compound	space group	case	lab value	method	remark	result
Br2Cl6Na	C2/c	-	-	HSE06	-	calculated lowest direct bandgap 0.67 eV
ThCu2P2	P-3m1	-	-	GW (G0W0@HSE06)	-	calculated lowest direct bandgap 0.93 eV; calculated Eg^SOC 0.32 eV; calculated lowest direct energy gap with spin–orbit effects 0.93 eV
OTeTh	P4/nmm	r²SCAN-relaxed geometry	optical gap = 1.45 eV (at an unstated temperature, by optical absorption, on a single crystal)	G0W0@r2SCAN, plus r2SCAN's shift by spin-orbit coupling	it relaxed far from the starting structure	calculated lowest direct bandgap 1.49 eV
AgCuIn2Se2Te2	C2	-	-	GW (G0W0@HSE06)	-	calculated lowest direct bandgap 1.06 eV; calculated Eg^SOC 0.95 eV; calculated lowest direct energy gap with spin–orbit effects 0.95 eV
layered perovskite La2O7Ti2	P21	r²SCAN-relaxed geometry	band gap = 3.8 eV (monoclinic perovskite)	G0W0@PBE	-	calculated lowest direct bandgap 4.62 eV
BiCaF6	C2/m	-	-	HSE06	-	calculated lowest direct bandgap 1.62 eV; calculated Eg^SOC 1.39 eV
ThSe2	Pnma	-	-	GW (G0W0@r2SCAN)	-	calculated lowest direct bandgap 1.41 eV; calculated Eg^SOC 1.25 eV; calculated lowest direct energy gap with spin–orbit effects 1.25 eV
CuLaOTe	P4/nmm	r²SCAN-relaxed geometry	band gap = 2.4 eV (powder, optical measurement)	G0W0@HSE06	-	calculated lowest direct bandgap 2.74 eV
geikielite (MgO3Ti)	R-3	r²SCAN-relaxed geometry	band gap = 3.7 eV (298 K)	G0W0@PBE	-	calculated lowest direct bandgap 5.69 eV
Ca4BiSe2	Cmcm	-	-	HSE06	-	calculated lowest direct bandgap 0.89 eV; calculated Eg^SOC 0.62 eV
AgCl6Cs2Sb double perovskite	-	lattice parameters and atomic positions from r2SCAN+rVV10	-	evGW0	-	calculated lowest direct bandgap 4.19 eV
AgPSr	P63/mmc	-	-	GW (G0W0@r2SCAN)	-	calculated lowest direct bandgap 0.95 eV; calculated Eg^SOC 0.94 eV; calculated lowest direct energy gap with spin–orbit effects 0.94 eV
Ag2CdSnS4	I-42m	-	-	GW (G0W0@r2SCAN)	-	calculated lowest direct bandgap 1.50 eV; calculated Eg^SOC 1.48 eV; calculated lowest direct energy gap with spin–orbit effects 1.48 eV
InLa5S8	I-4	-	-	GW (G0W0@r2SCAN)	-	calculated lowest direct bandgap 2.27 eV; calculated Eg^SOC 1.83 eV; calculated lowest direct energy gap with spin–orbit effects 2.26 eV
O11Pb2Se2V2	P-1	r²SCAN-relaxed geometry	-	G0W0@HSE06	-	calculated lowest direct bandgap 4.34 eV
SrTiOsO6	C2	-	-	r²SCAN	-	calculated lowest direct bandgap 0.71 eV; calculated Eg^SOC 0.61 eV
IO12Y6	R-3	-	-	HSE06	-	calculated lowest direct bandgap 1.36 eV; calculated Eg^SOC 1.34 eV
Ba5F2N4Nb	Amm2	-	-	HSE06	-	calculated lowest direct bandgap 1.17 eV
Ba3ReN4	Pmn21	-	-	r²SCAN	-	calculated lowest direct bandgap 0.28 eV; calculated Eg^SOC 0.15 eV
sulvanite Cu3NbS4	-	r²SCAN-relaxed geometry	-	G0W0@r2SCAN	-	calculated lowest direct bandgap 3.20 eV
Cu3K3S7Th2	Cmcm	r²SCAN-relaxed geometry	optical gap = 2.49 eV (at an unstated temperature, by optical spectroscopy)	G0W0@r2SCAN	-	calculated lowest direct bandgap 2.67 eV
CuSe3TlZr	Cmcm	-	-	GW (G0W0@r2SCAN)	-	calculated lowest direct bandgap 1.13 eV; calculated Eg^SOC 1.06 eV; calculated lowest direct energy gap with spin–orbit effects 1.09 eV
LuPrSe3	Cmcm	lattice parameters and atomic positions from r2SCAN+rVV10	-	G0W0@PBE	4f levels left out	calculated lowest direct bandgap 1.79 eV
Ba2Ni3O8	C2/m	-	-	GW (G0W0@r2SCAN)	-	calculated lowest direct bandgap 1.74 eV; quasiparticle weight at the valence band maximum 0.65; CBM quasiparticle weight Z 0.66; calculated Eg^SOC 1.55 eV; calculated lowest direct energy gap with spin–orbit effects 1.74 eV